Computed values

Sn₃Se₄S₂, isolated sheet, uniaxial ΔL/L_0 = +2% along the in-plane direction orthogonal to a shortest lattice vector
functional: r2SCAN
directionally averaged hole effective mass (harmonic mean): 0.463 m0
ΔE vs. the undeformed cell: 3.191 meV/atom
uniaxial stress (tension positive): 1.231 N/m

ordered Mg₀.₄Cd₀.₆S₀.₂Te₀.₈ [Cm, No. 8], -1.6% axial strain in the [010] direction
functional: LDA
average electron effective mass: 0.10 m0

zinc-blende gallium phosphide
functional: GW (G0W0@PBE)
calculated bandgap energy: 2.20 eV
measured: band gap 2.26 eV (cubic, 300 K)

H₂ZrTeO₆ [R3̄, No. 148], P = 8 GPa
functional: PBE
average electron effective mass: 1.07 m0

ordered In₀.₇₅Ga₀.₂₅Te₀.₂₅Se₀.₇₅ [P3m1, No. 156]
functional: PET-OMAD-S+D3(BJ) (machine-learned potential)
mean atomic volume: 27.5 Å3/atom

Nb₂CN [Fd3̄m, No. 227]
functional: PBE
formation energy from the elements: -0.84 eV/atom

ordered Ta₀.₇₅Nb₀.₂₅N [Cm, No. 8]
functional: r2SCAN
a-axis length: 5.914 Å
b: 11.25 Å
lattice constant c: 2.957 Å
density: 13.48 g/cm^3
average nearest-neighbor distance: 2.205 Å

Sr2ZrRuO6 [I4/m], at 1.5 GPa
functional: PBEsol
a-axis length: 5.618 Å
lattice constant c: 8.058 Å
density: 6.054 g/cm^3
average nearest-neighbor distance: 2.105 Å

W3Mo2 [C2/m], +4.5% shear strain between [001] and [010]
functional: PBEsol
N(E) within ~0.2 eV of E_F: 0.519 states/eV per atom
ΔE vs. the undeformed cell: 13.14 meV/atom
shear stress: 6.075 GPa

ordered Ta₀.₇₅Nb₀.₂₅C [Pmmm, No. 47]
functional: PBEsol
N(E) within ~0.4 eV of E_F: 0.318 states/eV per atom
energy per atom referenced to the I4/mmm atomic arrangement: -0.527 meV/atom

zinc silicon nitride [R3m, No. 160], +2.4% (0001) biaxial strain, out-of-plane dimension fixed
functional: PBEsol
remark: without LO-TO splitting
highest phonon wavenumber at q = 0 (without LO–TO splitting): 963 cm⁻¹

TiSnSi₂O₈ [P3, No. 143], P = 4.5 GPa
functional: rigid-ion Morse (force field)
mean atomic volume: 18.2 Å3/atom

Sr2SnGeF8 [P4mm]
functional: PET-MAD-S 1.6 (machine-learned potential)
remark: doubtful: it includes the strain energy of another functional's geometry
formation energy from the elements: -3.27 eV/atom

TbLaTe₆, isolated sheet, biaxial strain ε_∥ = -0.8%
functional: PET-OMat-S (machine-learned potential)
ΔE vs. the undeformed cell: 1.814 meV/atom
avg. in-plane σ_2D (tension > 0): -1.553 N/m

Fe₄Pt₃Pd [Cmmm, No. 65], biaxial ε_∥ = +0.5%, (010) plane
functional: PET-OMat-S (machine-learned potential)
ΔE vs. the undeformed cell: 0.833 meV/atom
average in-plane normal stress (+ tensile, − compressive): 1.890 GPa

CoNi₂Cu [P2/m, No. 10], biaxial ε_∥ = -1.2%, (010) plane
functional: EAM (force field)
ΔE vs. the undeformed cell: 3.349 meV/atom
average in-plane normal stress (+ tensile, − compressive): -4.064 GPa

Cd₆S₃SeTe₂ [Pmm2, No. 25]
functional: LDA
directionally averaged hole effective mass (harmonic mean): 0.133 m0

PbAl2HfO6 [P4/mmm]
functional: PBEsol
average electron effective mass: 0.48 m0

fluorite-type CoSi2 [Fm-3m]
functional: SevenNet-l3i5 (machine-learned potential)
arithmetic mean of the Voigt and Reuss shear moduli: 32.97 GPa
polycrystalline Young's modulus (Hill): 93.29 GPa
second-order elastic constant C11: 202.6 GPa
second-order elastic constant C12: 171.6 GPa
second-order elastic constant C44: 54.31 GPa
measured: Young's modulus 160 GPa, C11 225 GPa (single crystal, 298 K, ultrasonic), C12 138 GPa (single crystal, 298 K, ultrasonic), C44 84 GPa (single crystal, 298 K, ultrasonic)

MoFeB₂ [Pmc2₁, No. 26], lattice parameters set to CrFeB₂ values
functional: WC
total magnetic moment per atom: 0.28 μB/atom

alpha-molybdenum diboride, +2.25% shear deformation between [0001] and [112̄0]
functional: r2SCAN
remark: doubtful: differences from other cells or methods may come from unequal k-meshes, smearings or other settings; without LO-TO splitting
highest phonon wavenumber at q = 0 (without LO–TO splitting): 852 cm⁻¹

ordered Mg₀.₅Zn₀.₅O [P3m1, No. 156], biaxial ε_∥ = +0.8%, (0001) plane
functional: RPBE
calculated minimum direct band gap: 1.896 eV
measured: Mg0.5Zn0.5O (alloy, P63mc): band gap 4.5 eV (film)

Mg₂AuCu₃ [R3̄m, No. 166]
functional: PBE
formation energy from the elements: -0.24 eV/atom

CrNbS4, sheet
functional: HSEsol
highest spin moment of any atom: 2.912 μB